First-principles data

DFT-PBE predicts that ZnPbS2 (space group P3m1) has a volume of 26.9 Å³ per atom.
r²SCAN+SOC predicts that zinc-blende HgSe has a volume of 29.5 Å³ per atom. When it is measured, the volume is 28.15 Å³/atom (diffraction).
r²SCAN+D3(BJ) predicts that PBr3 (space group P6_3) (+0.5% biaxial strain in the (0001) plane) has a volume of 33.5 Å³ per atom.
DFT (r2SCAN) gives LiSbSe2 (space group Cm) a volume of 24.3 Å³ per atom.
DFT-PBEsol gives 2H-SiC (-1% biaxial strain in the (0001) plane) a volume of 10.2 Å³ per atom. In the lab, unstrained SiC (P63mc) shows a volume of 10.34 Å³/atom (diffraction).
DFT-PBEsol predicts that VAg3O4 (space group I-42m) has a volume of 14.7 Å³ per atom. As measured, VAg3O4 (C2/c) has a volume of 14.58 Å³/atom (100 K, diffraction).
DFT-PBE gives SiGe (space group P6_3/mmc) a volume of 18.4 Å³ per atom.
PBE+D3(BJ) predicts that SbB5N6 (space group P3m1) has a volume of 10.9 Å³ per atom.
PET-OMAD-S (machine-learned potential) predicts that Ta2O5 (space group Cmmm) (+2% uniaxial strain along [010]) has a volume of 13.9 Å³ per atom. Measurements on unstrained Ta2O5 (Pmmm) find a volume of 12.73 Å³/atom (diffraction).
DFT (r2SCAN) gives PbFCl-type BaFI (-1.5% uniaxial strain along [110]) a volume of 29.3 Å³ per atom. Experiment gives unstrained BaFI (P4/nmm) a volume of 28.74 Å³/atom (diffraction).
DFT-PBEsol predicts that HfTiO4 (space group F-43m) has a volume of 26.7 Å³ per atom.
RPBE gives Os2MgZn4Ga (space group R-3m) a volume of 15.1 Å³ per atom.
SevenNet-l3i5+D3(BJ) (machine-learned potential) predicts that Cs2AgGaCl6 (space group P-3m1) (+1.6% uniaxial strain along [0001]) has a volume of 29.4 Å³ per atom.
PBE+D3(BJ) gives PtZrAs2Cl2 (space group P2/m) (at 4.5 GPa) a volume of 19.3 Å³ per atom.
MACE-MPA-0 (machine-learned potential) predicts that NbTi2ZrSi8 (space group Pmm2) has a volume of 15.1 Å³ per atom.
RPBE predicts that AgLiF2 (space group R-3m) (-2% uniaxial strain along [1-100]) has a volume of 13.6 Å³ per atom.